We ran r²SCAN+D4 on stibnite Sb2S3 (#62) and found that its volume is 25 Å³/atom. In experiments on Sb2S3 (Pnma), the volume is 24.36 Å³/atom (diffraction).

We ran r²SCAN+D4 on GdNi (#63) and found that its spin moment of Gd is 7.16 μB and its spin moment of Ni is 0.16 μB. When it is measured, the ordered moment is 0.12 μB (for Ni, roughly, spin and orbital parts together, opposite to the Gd moments, at 25 K, by x-ray magnetic circular dichroism, on a polycrystal).

We ran revPBE on Cd2SiO4 (Fddd) and found that its isotropic shear modulus is 35.8 GPa, its isotropic Young's modulus is 95.6 GPa, its isotropic Poisson's ratio is 0.335, its elastic constant C11 is 136 GPa, its elastic constant C12 is 43.5 GPa and its elastic constant C13 is 112 GPa.

We ran r²SCANh on α-MgH2 (P42/mnm) and found that its volume is 10 Å³/atom. Experimentally, it has a volume of 10.27 Å³/atom (diffraction).

We ran LDA on BiVO2(SeO3)2 (#14) and found that its lattice constant a is 6.662 Å, its lattice constant b is 7.036 Å, its lattice constant c is 26.585 Å and its cell angle β is 90.82 degrees.

We ran PBEsol on BaSrTi2O6 (Fm-3m) and found that its volume is 12 Å³/atom.

We ran vdW-DF2 on WB4 (#194) and found that its bulk modulus is 268 GPa. When WB4 (hexagonal hP10, P63/mmc) is measured, the bulk modulus is 262.5 GPa (single crystal, 295 K, single-crystal X-ray diffraction under pressure to 54 GPa).

We ran r2SCAN on monoclinic CePO4 and found that its volume is 13 Å³/atom. Measurements on it find a volume of 12.37 Å³/atom (diffraction).

We ran PBE on sillenite Bi12TiO20 and found that its lattice constant a is 10.354 Å. Experiment gives Bi12TiO20 (I23) a = 10.176 Å (γ, bcc sillenite).

When Bi7O5F11 (C2) is calculated with PBEsol, the lattice constant a is 13.430 Å, the lattice constant b is 5.557 Å, the lattice constant c is 9.162 Å and the cell angle β is 95.73 degrees. Experiment gives it a = 13.524, b = 5.529, c = 9.189 Å (293 K, powder X-ray diffraction, on the paper's own axes).

When CoBr2 (P-3m1) (on the r2SCAN+U+rVV10 structure) is calculated with mTASK, the theoretical band gap is 2.6 eV. Measurements on CoBr2 (P-3m1) find a band gap of 3.0 eV (film, 1 layer, scanning tunnelling spectroscopy).

When diamond cubic Si (Fd-3m) is calculated with revPBE+D3 (remark: D3 may have made this false), the static dielectric constant is 13. When Si (Fd-3m) is measured, the static permittivity is 11.8 (298 K).

We ran G0W0 and the Bethe-Salpeter equation, for the lowest exciton, which may be dark or indirect on beta-CdTeO3 (Pnma) (on the r2SCAN structure) and found that its theoretical optical gap is 3.91 eV. Experiment gives CdTeO3 (phase not stated) a band gap of 3.9 eV (direct).

When AlB2-type YB2 (#191) is calculated with MS2, the lattice constant a is 3.275 Å and the lattice constant c is 3.862 Å. When it is measured, a = 3.304, c = 3.846 Å (AlB2 type).

When Ru2VSi (Fm-3m) is calculated with vdW-DF3-opt2 (remark: in its own antiferromagnetic order), the magnetic moment is 0.0 μB/atom.

We ran revPBE on double perovskite Ba2CoWO6 (remark: of the electrons alone, at long wavelengths) and found that its refractive index is 2.61 and its birefringence is 0.000.

When La3CuO2S3 (#62) is calculated with HSE06+D3, the theoretical band gap is 1.8 eV.

When layered perovskite La2Ti2O7 (#4) (on the r2SCAN structure) is calculated with B3LYP, the theoretical least direct gap is 4.79 eV. Experiment gives it a band gap of 3.8 eV (monoclinic perovskite).

When KTaO3 (#221) is calculated with optB86b-vdW (remark: without LO-TO splitting), the highest zone-center phonon is 528 cm-1. Experimentally, KTaO3 (Pm-3m) has a highest zone-centre phonon of 543 cm⁻¹ (powder, 300 K, infrared reflectivity).

We ran PBE+D3 on CaFeSi2O6 hedenbergite and found that its static dielectric constant is 24. Experimentally, CaFeSi2O6 (C2/c) has a static permittivity of 8.99 (hedenbergite, diopside type).

When Sc2Co (I4/mcm) is calculated with revTPSS, the lattice constant a is 6.245 Å and the lattice constant c is 5.564 Å. As measured, it has a = 6.374, c = 5.616 Å (CuAl2 type).

We ran vdW-DF3-opt2 on LiAlO2 (#92) and found that its volume is 11 Å³/atom. In experiments on it, the volume is 10.52 Å³/atom (diffraction).

We ran G0W0 from r²SCAN on Sn2Ta2O7 (Fd-3m) (on the r2SCAN structure) and found that its theoretical least direct gap is 2.78 eV.

We ran r2SCAN on dolomite CaMg(CO3)2 (#148) and found that its static dielectric constant is 7. As measured, it has a static permittivity of 8 (dolomite).

When Ba3V2O8 (#166) is calculated with revTPSS, the volume is 16 Å³/atom. Experimentally, it has a volume of 15.88 Å³/atom (diffraction).

We ran PET-OMATPES (a learned potential that was trained on r²SCAN), at its own relaxed structure and not DFT's on fluorite-type SrF2 and found that its volume is 16 Å³/atom. Experiment gives it a volume of 16.26 Å³/atom (diffraction).

We ran HSE06, corrected for spin-orbit coupling on vacancy-ordered double perovskite Cs2SnI6 and found that its theoretical least direct gap is 1.00 eV.

We ran BEEF-vdW on EuSe2 (#140) and found that its volume is 27 Å³/atom.

When Ba2HgS5 (Pnma) is calculated with LAK, the lattice constant a is 12.359 Å, the lattice constant b is 8.826 Å and the lattice constant c is 8.538 Å. When it is measured, a = 12.19, b = 8.677, c = 8.371 Å (293 K, diffraction, on the paper's own axes).

When Na2ZnGe2Se6 (#140) is calculated with optB86b-vdW, the formation energy is -0.6 eV/atom.

We ran rVV10 on L21-Ni2TiAl and found that its formation energy is -0.6 eV/atom.

When chalcopyrite AgAlTe2 is calculated with revPBE+D3, the volume is 30 Å³/atom. Measurements on it find a volume of 29.31 Å³/atom (diffraction).